We ran optB88-vdW on ordered Hf0.5Ti0.5Au (space group P4mm) (biaxial ε_∥ = -2.25%, (001) plane) and found that its V/N is 18.0 Å³/atom.
When Ca2RuNi2 (space group Immm) is calculated with r²SCAN, the electron-phonon coupling parameter is 0.223 and the conduction-electron mean free path at 300 K is 10.31 nm.
We ran PET-MAD-S 1.6 (machine-learned potential) on CuGe2As3 (space group Cc) (remark: without LO-TO splitting) and found that its top zone-centre optical mode is 267 cm^-1.
When TaAu (space group P4/nmm) (4 + 4 superlattice) is calculated with LDA, the DOS within ~0.4 eV of E_F is 0.577 states/eV per atom.
We ran LDA on CuBS2 (space group I-42d) (biaxial ε_∥ = +3%, (110) plane) and found that its V/N is 14.1 Å³/atom.
We ran r²SCAN on LiAgGa2S4 (space group I-4) (on the lattice of LiAgGa2Se4) and found that its mean distance to the closest neighbouring atom is 2.435 Å and its average distance from the S site to its 4 nearest neighbors is 2.516 Å.
We ran GGA-PBEsol on CuPbGeAs3 (space group P1) and found that its DOS within ~0.4 eV of E_F is 0.217 states/eV per atom, its maximum phonon frequency at Γ (simulation cell) is 252.6 cm^-1 and its alloy formation enthalpy from the Cc parent compounds CuGe2As3 and CuPb2As3 is 7.084 meV per atom.
When Li2TlPO4 (space group I-42m) (uniaxial [100] strain of -1.5%, laterally clamped) is calculated with GGA-PBEsol, the strain energy is 1.207 meV per atom and the σ_uniaxial (tensile > 0) is -1.589 GPa.
We ran HSE12 on Mn2PtGe (space group P4/mmm) (-2.4% uniaxial strain along [100]) and found that its wavenumber of the lowest-lying optical phonon at the Brillouin zone centre (negative if imaginary) is 90.98 cm^-1.
When titanite-type CaGe2O5 (space group C2/c) is calculated with r²SCAN, the a-axis length is 6.558 Å, the unit-cell edge length b is 8.787 Å, the unit-cell edge length c is 6.887 Å, the mass density is 4.832 g/cc, the mean distance to the closest neighbouring atom is 1.837 Å and the cell angle beta (conventional cell) is 113.2 °. When CaGe2O5 (phase not stated) is measured, the density is 4.86 g/cm³.
We ran HSE on RuAu (space group P-3m1) and found that its calculated energy band gap is 0.00 eV.
When AgScIrPt (space group F-43m) is calculated with LDA, the V/N is 15.6 Å³/atom.
When Sr2CuGe (space group R3m) is calculated with LDA, the DOS within ~0.2 eV of E_F is 0.838 states/eV per atom and the Fermi velocity averaged over the Fermi surface is 2.560 10⁵ m/s.
We ran SevenNet-0 (machine-learned potential) on ZrNb3C2N2 (space group P3m1) and found that its c44 is 67.44 GPa, its Poisson's ratio ν_H in the Hill approximation is 0.318, its polycrystalline P-wave velocity is 7.151 km s⁻¹, its v_t (polycrystal) is 3.698 km s⁻¹ and its Debye temperature from elastic constants is 540.4 K.
When Ge2N2O (space group Cmc21) (+1% uniaxial strain along [010]) is calculated with LDA, the V/N is 13.7 Å³/atom. Measurements on unstrained Ge2N2O (Cmc21) find a volume of 13.68 Å³/atom (diffraction).
We ran r²SCAN on Co4Pt (space group I4/m) and found that its DOS within ~0.4 eV of E_F is 0.889 states/eV per atom, its spin polarisation near the Fermi level is -72.31 % and its maximum atom-resolved spin moment is 2.025 μ_B.